First-principles data

Q: What does DFT (PBEsol) give for BAl3PSb3 (R3m)?
A: The average volume per atom is 25 Å3/atom.

Task: estimate the MACE-MPA-0 (machine-learned potential) result for SrRh₂SiGe (Cm).
Answer: average volume per atom 19 Å3/atom

Task: estimate the DFT (PBEsol) result for MnFe₈Ni₃ (Pmmm) (at 7.5 GPa).
Answer: average volume per atom 11 Å3/atom

Task: estimate the PET-OMAD-S (machine-learned potential) result for In5N2As2Sb (R3m).
Answer: average volume per atom 24 Å3/atom

Task: estimate the r2SCAN meta-GGA result for Au₉CuAg₂ (Cmmm) (at 8 GPa).
Answer: average volume per atom 16 Å3/atom

Q: What does r2SCAN meta-GGA give for Ba₅SnS₆ (C2/m) (-3% biaxial strain parallel to (100))?
A: The average volume per atom is 31 Å3/atom.

Task: estimate the DFT (PBEsol) result for Cu₈Ge (I4/mmm) (-0.5% biaxial strain parallel to (001)).
Answer: average volume per atom 12 Å3/atom

Experimentally, unstrained Nb (Im-3m) has a volume of 18.56 Å³/atom (diffraction).
Q: What does HSE06 hybrid DFT give for bcc niobium (+1.6% biaxial strain parallel to (110))?
A: The average volume per atom is 18 Å3/atom.